Formula, Symmetry, System, Functional, Remark, Atomic volume [Å3/atom], expt.
caesium tetrabromozincate, Pnma, -, DFT-PBE, -, 41.3, volume 38.24 Å³/atom (diffraction)
rhombohedral BiFeO3, R3c, +1% biaxial strain in the (0001) plane, MACE-MPA-0 (machine-learned potential), -, 13.3, "unstrained BiFeO3 (R3c): volume 12.46 Å³/atom (298 K, diffraction)"
Ge2BiSb3Te8, Cm, +1.5% uniaxial strain along [010], DFT-PBEsol, -, 29.5, -
silver(I) sulfide, Cmcm, -1.5% uniaxial strain along [100], MACE-MPA-0+D3(BJ) (machine-learned potential), doubtful: it relaxed to a cell whose proportions differ from the given one's by over 8%, 19.1, unstrained Ag2S (P21/c): volume 18.90 Å³/atom (diffraction)
Ti3Mo3Si5, Cm, -, DFT-PBE, -, 15.3, -
NiMoWTa, F-43m, -, DFT-PBE, -, 15.3, -
TiCu2SrSe4, Ama2, -, DFT-PBEsol, -, 23.4, -
NiCo2IrSi8, C2/m, -, MACE-MPA-0 (machine-learned potential), -, 13.7, -
Zr2HfN3, P-3m1, -, DFT-PBEsol, -, 11.6, -
ZrCdN2, R-3m, -, WC, -, 12.8, -
W2S3Se, Pmm2, -, GFN1-xTB (tight binding), -, 17.5, -
LiI, Fm-3m, at 1 GPa, DFT-PBE, -, 26.1, LiI (Fm-3m) at ambient pressure: volume 27.00 Å³/atom (diffraction)
InLiSeTe, P3m1, -, DFT-PBE, -, 24.9, -
SnF2Br2, Cmmm, +2.4% biaxial strain in the (010) plane, PET-OMAD-S+D3(BJ) (machine-learned potential), -, 27.7, -
Bi3As5, R3m, at 2 GPa, DFT-PBEsol, -, 25.2, -
Al5Nb3, Pmmm, +1.5% biaxial strain in the (001) plane, DFT-PBEsol, -, 16.3, -
AlY2InN4, P3m1, P3m1 order with 20% unlike pairs, MACE-MPA-0 (machine-learned potential), -, 16.0, -
Mg3Cd3SeTe5, P3m1, +3.6% biaxial strain in the (10-10) plane, DFT (r2SCAN), -, 34.5, -
omega-phase hafnium metal, -, -, DFT-PBEsol, -, 21.3, Hf (P63/mmc): volume 22.38 Å³/atom (diffraction)
Ti6HfC7, R-3m, -, GFN1-xTB (tight binding), -, 10.1, -
AuCa2N, Fm-3m, at 10 GPa, DFT-PBEsol, -, 16.6, AuCa2N (Cmcm) at ambient pressure: volume 19.89 Å³/atom (diffraction)
Ni6ScC2Te2, Pm, -1.2% biaxial strain in the (100) plane, DFT-PBEsol, -, 14.1, -
ZrHfMgSrO6, Pmm2, at 8 GPa, PET-MAD-S 1.6 (machine-learned potential), -, 13.5, -
SnTi2Sr2BaO9, P3m1, +3% biaxial strain in the (11-20) plane, rigid-ion Morse (force field), -, 13.3, -